| Formula | Symmetry | Case | Theory | Result | experimental value |
|---|---|---|---|---|---|
| GeSi5 | P3m1 | - | r2SCAN | theoretical electronic band gap 0.74 eV | - |
| 18H-SiC | P3m1 | - | HSE06@PBE | theoretical electronic band gap 2.93 eV | SiC (4H, P63mc): band gap 3.23 eV (approximate) |
| Rh5B4 | P6_3/mmc | -1% strain applied along the [11-20] axis | PBEsol | mean atomic volume 10.7 Å^3/atom | unstrained Rh5B4 (P63/mmc): volume 10.72 Å³/atom (diffraction) |
| ordered LiTa0.5Nb0.5O3 | R-3 | - | HSE06@PBE | theoretical electronic band gap 4.83 eV | - |
| HfTiTaN3 | P-3m1 | -1.5% isotropic strain within the (0001) plane | r2SCAN | theoretical electronic band gap 0.00 eV | - |
| InSe | Fm-3m | fixed InTe cell | PET-MAD-S 1.6 (machine-learned potential) | second-order elastic constant C11 16.92 GPa; second-order elastic constant C12 26.87 GPa; second-order elastic constant C44 16.35 GPa | - |
| YScBN3 | P3m1 | - | PET-MAD-S 1.6 (machine-learned potential) | ΔH_f -0.70 eV per atom | - |
| ZnS | R3m | - | PBEsol | lattice constant a 3.786 Å; lattice parameter c 37.20 Å; density 4.204 g/cm^3; average nearest-neighbor distance 2.320 Å; shortest Zn nearest-neighbor distance 2.319 Å | a = 3.82, c = 37.44 Å (12R, hexagonal axes); ZnS (α (hexagonal), P63mc): density 4.09 g/cm³ (theoretical density) |
| ordered AlSe0.5S0.5 | P-6m2 | - | vdW-DF-C09 | mean atomic volume 23.2 Å^3/atom | - |
| ordered Sn0.125Ge0.125Si0.75 | P-42m | under 1 GPa | GFN1-xTB (tight binding) | min. optical phonon freq. at Γ (imag. as negative) 57.52 cm⁻¹ | - |
| ErAuAl | F-43m | - | MACE-MPA-0 (machine-learned potential) | v_L (polycrystal) 3.210 km s⁻¹; transverse wave speed c_T in a polycrystalline solid 1.451 km s⁻¹; Debye characteristic temperature from elastic data 169.3 K | - |
| ordered NiGe0.125Si0.875 | R3 | - | PBEsol | electronic density of states near the Fermi level (within about 0.4 eV) 0.370 states/eV per atom | - |